DFT results

M-YNbO₄, point defect Ga_{Nb}, 1 of 4 replaced | DSH | calculated gap between filled and empty levels: 3.838 eV | net spin moment of the cell: 2 μB | largest spin moment on one atom: 0.832 μB
La₄CuZn [P4/mmm], neutral point defect Cu_{Zn}, pure-element reservoirs, 24-atom supercell | SG4 (remark: doubtful: it includes the strain energy of another functional's geometry) | formation energy: 0.50 eV
Y₃Cu [P4/mmm] | r2SCAN | lattice constant a: 3.488 Å | lattice constant c: 8.953 Å | density: 5.036 g/cm³ | mean distance to the nearest neighbour: 3.120 Å | shortest distance between two atoms: 2.998 Å
LiSrHTa₂O₇ [Ama2], point defect Ru_{Ta} (6-fold site), 25% Ru substitution | HISS | calculated gap between filled and empty levels: 2.039 eV | net spin moment of the cell: 3 μB
alpha-WO₃ [P4/nmm], point defect Ti_{W}, 25% Ti substitution | PBEsol | calculated widest gap near the Fermi level: 1.268 eV | calculated gap between filled and empty levels: 0.000 eV [lab value: undoped WO3 (γ, monoclinic I): band gap = 2.6 eV (298 K)]
GaAlNSb [Cc] | r2SCAN (remark: doubtful) | hole mass (harmonic mean over directions): 1.381 m_e
(110)-oriented Sc₄Rh₃Cu surface [P4/mmm], slab thickness = 9.0 Å | r2SCAN | surface energy: 1.62 J/m²
Z-phase TaCrN [P4/nmm] | PBEsol | lowest optical phonon at the zone centre (negative if imaginary): 107.4 cm⁻¹
YCu₃O₄ [Pm3̄n], neutral point defect V_{Cu}, pure-element reservoirs, 32-atom supercell | r2SCAN | formation energy: 0.13 eV
Na₂MnBr₂Cl₂ [Pmm2] | MACE-MPA-0 (machine-learned potential) | formation energy: -1.52 eV per atom
InS [R3̄m], free-standing 2D crystal, 1-layer | HSE06+D3 | calculated smallest direct gap: 2.715 eV | hole mass (harmonic mean over directions): 4.008 m_e [lab value: bulk InS (Pnnm): smallest direct gap = 2.45 eV (single crystal, 290 K, electroreflectance)]
(001)-oriented VB₃ surface [C2/m], slab thickness = 16.5 Å | r2SCAN | surface energy: 3.66 J/m²